First-principles data

Within PBE+D4, ordered In0.5Ga0.5As in P3m1, #156 (lattice fixed to that of InGaSb2) (remark: doubtful) is found to have a shear modulus (VRH average) of 22.72 GPa, a Young's modulus (Voigt–Reuss–Hill average) of 47.48 GPa, a stiffness matrix element C11 of 48.69 GPa, a stiffness matrix element C12 of 5.08 GPa, a stiffness matrix element C13 of -2.15 GPa and a stiffness matrix element C33 of 57.55 GPa.
In the lab, unstrained Fe5Si3 (D8_8 (Mn5Si3 type), P63/mcm) shows an ordered moment of 1.55 μB (for Fe, 0 K, 6g site). Within PW91, Fe5Si3 in P6_3/mcm, #193 (biaxially strained by +2% in the (0001) plane, cell otherwise fixed) is found to have an average DOS within approximately ±0.4 eV of the Fermi level of 0.926 states/eV per atom, a spin polarisation of the electronic states near the Fermi level of -46.50 % and a maximum site-projected spin moment of 1.824 μ_B.
Pb2BeS2Se in P3m1, #156 was studied in r2SCAN meta-GGA, where its reciprocal of the direction-averaged inverse hole effective mass equals 0.628 m₀.
Within PBE+D3(BJ), SnCdS3 in R3m, #160 (-1.5% strain applied along the [1-100] axis) is found to have a calculated energy gap of 0.00 eV.
Within PET-MAD-S 1.6 (machine-learned potential), GaB4N3Sb2 in R3m, #160 (remark: without LO-TO splitting) is found to have a top zone-centre optical mode of 1140 cm^-1.
V2LaLiO7 in I-4m2, #119 (+3% strain applied along the [110] axis) was studied in GW (G0W0@PBE), where its calculated direct band gap equals 1.772 eV.
AlMoGe in P3_212, #153 (under biaxial strain of -1.2% in the (0001) plane) was studied in CHGNet 0.3.0 (machine-learned potential), where its V/N equals 15.2 Å3/atom.
As measured, unstrained LiInTe2 (chalcopyrite, I-42d) has a band gap of 1.46 eV. LiInTe2 in P3m1 (+0.75% biaxial strain in the (0001) plane) was studied in B3LYP, where its calculated energy gap equals 0.98 eV.
When CdTe (F-43m) is measured, the band gap is 1.5 eV (zinc blende). CdTe was studied in r²SCAN+D3(BJ), where its calculated direct band gap equals 1.233 eV.
Within r2SCAN meta-GGA, ordered Sn0.4Si0.1Ge0.5 in Imm2, #44 (+3% strain along [010], no Poisson relaxation) is found to have an average DOS within approximately ±0.2 eV of the Fermi level of 0.071 states/eV per atom, a strain energy of 7.867 meV/atom and a σ_uniaxial (tensile > 0) of 2.986 GPa.
Pb3ZrTi2O9 in P4mm (+2.25% biaxial strain in the (001) plane) was studied in MS2, where its calculated direct band gap equals 2.563 eV.
When V2Mn2O7 (C2/m) is measured, the volume is 12.85 Å³/atom (diffraction). thortveitite-type V2Mn2O7 was studied in DFT (PBEsol), where its V/N equals 12.1 Å3/atom.